First-principles data

| Crystal | Space group | Case | Functional | Remark | Result | experiment |
|---|---|---|---|---|---|---|
| W2TiSi2C5 | P3m1, trigonal | - | PET-OMat-S (machine-learned potential) | - | c44 25.81 GPa; isotropic Poisson ratio (VRH) 0.370; longitudinal sound speed in the polycrystalline material 6.090 km s⁻¹; shear sound speed (polycrystalline) 2.763 km s⁻¹; Debye characteristic temperature from elastic data 404.4 K | - |
| nickel trialuminide | Pmmm, orthorhombic | -1.6% equibiaxial strain in (001) | vdW-DF | without LO-TO splitting | ω_max(Γ) 338 cm-1 | - |
| hcp indium | - | - | LDA | - | electronic DOS in a window of about ±0.2 eV centered on the Fermi energy 0.443 states/eV per atom; Fermi-surface average of vF 14.09 10⁵ m/s; E − E(I4/mmm) 7.24 meV per atom | - |
| fcc argon | - | -0.8% equibiaxial strain in (111) | r2SCAN+D3(BJ) | doubtful | reciprocal of the direction-averaged inverse hole effective mass 2.742 m_e | - |
| Ta4Cr2C3 | P3m1 | - | PET-OMat-S (machine-learned potential) | - | formation energy -0.39 eV/atom | - |
| Au4AgGa | Cmmm, orthorhombic | - | HISS | doubtful: the k-mesh, or the interpolation on it, may be too coarse | electronic DOS in a window of about ±0.2 eV centered on the Fermi energy 0.220 states/eV per atom | - |
| C22H32O4 | P-1 | - | r2SCAN+D3(BJ)-ATM | - | formation energy -0.20 eV/atom | - |
| Sc4Pt2CoNi | R-3m | at 8 GPa | PET-OMAD-S (machine-learned potential) | - | cell volume per atom 15.3 A^3/atom | - |
| TaNb9 | P4/mmm | +2% biaxial strain in the (001) plane, other dimensions held | LDA | doubtful: the k-mesh, or the interpolation on it, may be too coarse | electronic DOS in a window of about ±0.2 eV centered on the Fermi energy 1.684 states/eV per atom | - |
| zirconium germanate | Cmmm, orthorhombic | - | SevenNet-0 (machine-learned potential) | - | cell volume per atom 11.5 A^3/atom | ZrGeO4 (I41/a): volume = 10.41 Å³/atom (diffraction) |
| Zr4C | Pm-3m | - | PET-OMat-S (machine-learned potential) | - | cell volume per atom 19.7 A^3/atom | - |
| Ta3HgN | Cmcm | on the lattice of Ta3ZnN | PBEsol | - | theoretical band gap 0.00 eV | - |
| RhNi3Pd2 | P4/mmm, tetragonal | - | PBEsol | - | magnetic moment 0.57 μB per atom | - |
| ordered Sc3As2Te0.5S0.5 | C2/m, monoclinic | ε_[001] = +2%, uniaxial | r2SCAN | - | a 6.704 angstrom; cell parameter along the b axis 11.65 angstrom; unit-cell edge length c 6.861 angstrom; crystallographic density Dx 4.794 g/cm^3; mean distance to the closest neighbouring atom 2.683 angstrom; minimum distance from As to its nearest neighbors 2.662 angstrom | - |
| CdZr3S | Cmcm, orthorhombic | - | TM | - | electronic DOS in a window of about ±0.2 eV centered on the Fermi energy 0.902 states/eV per atom | - |
| ordered Mg0.8Zn0.2S0.2Se0.8 | P1, triclinic | ε_[001] = -3%, uniaxial | PBEsol | - | cell volume per atom 24.4 A^3/atom | - |